Formula, Symmetry, System, Theory, Remark, Result, experimental value
WSiC2, #186, -, GGA-PBEsol, -, atomic volume 11.6 Å³ per atom, -
WZrSi2, #187, -, optB88-vdW, -, computed bandgap 0.00 eV, -
V (vanadium metal), #229, -0.75% (110) biaxial strain, GGA-PBEsol, doubtful, dimensionless electron–phonon coupling λel-ph 1.595, "unstrained V (Im-3m): electron–phonon coupling constant 0.6 (empirical, from tunnelling, Tc and specific heat)"
ordered ZnS0.5Se0.5, #115, "-3% equibiaxial strain in (001), other strain components zero", GGA-PBEsol, -, computed bandgap 1.74 eV, -
Al3N2P, #156, -, PET-OMAD-S (machine-learned potential), without LO-TO splitting, maximum zone-center phonon frequency (no LO-TO splitting) 716 cm^-1, -
Nb2CGa, P63/mmc, on the lattice of Nb2CP, GGA-PBEsol, -, DOS within ~0.2 eV of EF 0.349 states/eV per atom, -
B2NP, #156, "[11-20], [1-100] shear strain component = +5.4%", GFN1-xTB (tight binding), -, computed Eg (direct) 0.566 eV, -
K2PdF4 (potassium tetrafluoropalladate(II)), #123, -, r²SCAN, -, atomic volume 18.1 Å³ per atom, -
alpha-Zr2N2S, -, "+2% equibiaxial strain in (0001), other strain components zero", GGA-PBEsol, -, computed Eg (direct) 1.479 eV, -
Ag2BC2, #139, -, GGA-PBEsol, -, atomic volume 12.2 Å³ per atom, -
ordered Mg0.5Zn0.5Se, #186, -, GGA-PBE, -, computed Eg (direct) 1.637 eV, -
half-Heusler SnAuSc, #216, at p = 0.5 GPa, optB88-vdW, -, atomic volume 23.0 Å³ per atom, SnAuSc (F-43m) at ambient pressure: volume 22.04 Å³/atom (diffraction)
ZnCa2P2, #139, -, r²SCAN, -, direction-averaged hole mass mh (harmonic mean) 0.429 m_e, -
Sn2O, P-3m1, -, DFT-LDA, -, DOS within ~0.2 eV of EF 0.424 states/eV per atom; ⟨vF⟩ 9.265 10⁵ m/s, -
LiBa, #221, -, revPBE+D3(BJ), -, DOS within ~0.2 eV of EF 1.317 states/eV per atom; ⟨vF⟩ 3.980 10⁵ m/s, -
defect chalcopyrite zinc gallium telluride, -, -, DFT-LDA, -, atomic volume 28.4 Å³ per atom, -
delafossite CuInO2, R-3m, -, GGA-PBEsol, -, bulk modulus B 135 GPa, -
calcite-type magnesium carbonate, -, -, GGA-PBEsol, -, unit cell dimension a 4.648 Å; lattice constant c 14.88 Å; mass per unit volume 3.016 g cm⁻³; average nearest-neighbour interatomic distance 1.454 Å; smallest first-neighbour distance of carbon 1.293 Å; distance from C to its farthest first-shell neighbor 1.293 Å, "a = 4.635, c = 15.019 Å (297 K, diffraction), density 3 g/cm³ (magnesite, specific gravity)"
ordered AlAs0.5Sb0.5, #115, +1.2% uniaxial strain parallel to [001], GGA-PBEsol, -, mean lateral strain ε_lat -0.394 %, -
delafossite silver indium oxide, -, "+3.6% equibiaxial strain in (0001), other strain components zero", GGA-PBEsol, doubtful: the gap is so narrow that the bands may be crossed or inverted, computed bandgap 0.11 eV, "unstrained AgInO2 (α, delafossite, R-3m): band gap 1.9 eV"
MoTa, #123, "SL with (m, n) = (3, 3)", GGA-PBE, -, DOS within ~0.4 eV of EF 0.689 states/eV per atom, -
β-AgI, P63mc, -, optB88-vdW, -, atomic volume 37.0 Å³ per atom, volume 34.03 Å³/atom (diffraction)
antifluorite sodium monoxide, -, at p = 2.5 GPa, r²SCAN, -, atomic volume 13.4 Å³ per atom, Na2O (Fm-3m) at ambient pressure: volume 14.25 Å³/atom (diffraction)
L12 Pd3Ti, -, "+1.6% [001] uniaxial strain, lateral dimensions fixed", SevenNet-0 (machine-learned potential), -, strain energy Es 2.674 meV atom⁻¹; uniaxial stress (tension positive) 3.472 GPa, -